{"formula": "CsRbTeF₄Br₂", "sg": "No. 119", "xc": "r2SCAN meta-GGA", "enthalpy of formation [eV/atom]": -2.18}
{"formula": "BaAu2GeTe4", "sg": "I222", "xc": "DFT-LDA", "remark": "doubtful: it relaxed to a cell whose proportions differ from the given one's by over 8%", "enthalpy of formation [eV/atom]": -0.46}
{"formula": "Na₅H₄F", "sg": "No. 166", "xc": "PET-MAD-S 1.6 (machine-learned potential)", "enthalpy of formation [eV/atom]": -0.81}
{"formula": "LaTiN₂", "sg": "No. 166", "xc": "r2SCAN meta-GGA", "enthalpy of formation [eV/atom]": -1.55}
{"formula": "Mg₂Zn₃Se₃Te₂", "sg": "No. 8", "xc": "r2SCAN meta-GGA", "enthalpy of formation [eV/atom]": -0.93}
{"formula": "K₄PdPtS₄", "sg": "No. 8", "xc": "r2SCAN+D3(BJ)-ATM+SOC", "enthalpy of formation [eV/atom]": -1.14}
{"formula": "MgLi₄P₂", "sg": "No. 136", "xc": "DFT (PBEsol)", "enthalpy of formation [eV/atom]": -0.63}
{"formula": "SrCa3Rh", "sg": "Pm-3m", "xc": "DFT-LDA", "enthalpy of formation [eV/atom]": -0.20}
{"formula": "RbFeO₃", "sg": "No. 166", "xc": "DFT (PBEsol)", "enthalpy of formation [eV/atom]": -1.31}
{"formula": "Ta₃V₂CN₄", "sg": "No. 156", "xc": "DFT (PBEsol)", "enthalpy of formation [eV/atom]": -1.09}
{"formula": "Au5GeSb", "sg": "P4/mmm", "xc": "r2SCAN meta-GGA", "enthalpy of formation [eV/atom]": 0.09}
{"formula": "InGa3As2Sb2", "sg": "R3m", "xc": "LAK", "remark": "doubtful: it includes the strain energy of another functional's geometry", "enthalpy of formation [eV/atom]": -0.29}
{"formula": "SbP3O4F4", "sg": "P1", "xc": "HSE06+D3(BJ)", "enthalpy of formation [eV/atom]": -1.92}
{"formula": "gallium(III) antimonide", "sg": "No. 205", "xc": "r2SCAN meta-GGA", "enthalpy of formation [eV/atom]": -0.11, "expt.": "GaSb (F-43m): formation enthalpy = -41.9 kJ/mol"}
{"formula": "Na₂InRhCl₆", "sg": "No. 146", "xc": "PET-OMat-S+D3(BJ) (machine-learned potential)", "enthalpy of formation [eV/atom]": -1.31}
{"formula": "YNi2Si2", "sg": "I4/mmm", "xc": "DFT-LDA", "enthalpy of formation [eV/atom]": -0.95}
{"formula": "LuScAs₂O₈", "sg": "No. 82", "xc": "HSE06 hybrid DFT", "enthalpy of formation [eV/atom]": -2.39}
{"formula": "Ge₂BiInTe₅", "sg": "No. 8", "xc": "r2SCAN meta-GGA", "enthalpy of formation [eV/atom]": -0.14}
{"formula": "BaSrHf₂O₆", "sg": "No. 44", "xc": "MACE-MPA-0 (machine-learned potential)", "enthalpy of formation [eV/atom]": -3.53}
{"formula": "NaAgSe", "sg": "No. 216", "xc": "PET-OMat-S (machine-learned potential)", "enthalpy of formation [eV/atom]": -0.58}
{"formula": "CsLaO₂", "sg": "No. 194", "xc": "MACE-MPA-0 (machine-learned potential)", "enthalpy of formation [eV/atom]": -2.71}
{"formula": "BaPtIn₅", "sg": "No. 123", "xc": "MACE-MPA-0 (machine-learned potential)", "enthalpy of formation [eV/atom]": -0.39}
{"formula": "HfSnO4", "sg": "I-4m2", "xc": "DFT-LDA", "remark": "doubtful: it includes the strain energy of another functional's geometry", "enthalpy of formation [eV/atom]": -2.87}
{"formula": "Sr₂Mg₄Bi₃Sb", "sg": "No. 38", "xc": "DFT (PBEsol)", "enthalpy of formation [eV/atom]": -0.57}